Computed values

[WC] ordered Ga₀.₇₅Al₀.₂₅P in P4̄m2: volume = 20.6 Å³ per atom
[TPSS] HfPtS₄ in P2/m, uniaxially strained by +1.6% along [001]: mean electron effective mass = 0.42 electron masses
[GGA-PBE] HfTa₃C₄ in Pm3̄m, external pressure of 5 GPa: calculated band gap = 0.00 eV
[MACE-MPA-0 (machine-learned potential)] Nb in Im-3m: volume = 18.2 Å³ per atom [lab value: volume = 17.98 Å³/atom (diffraction)]